## EuCaMgPAs [Cmc21]
MACE-MPA-0 (machine-learned potential) results
volume: 25.2 Å^3/atom

## cubic potassium tantalate
r²SCAN results
volume: 12.8 Å^3/atom
measured: volume = 12.69 Å³/atom (298 K, diffraction)

## perovskite potassium zinc fluoride [Pm-3m]
SevenNet-0 (machine-learned potential) results
volume: 14.0 Å^3/atom
measured: volume = 13.29 Å³/atom (diffraction)

## Ti2GaC [R3m]
r²SCAN results
volume: 13.6 Å^3/atom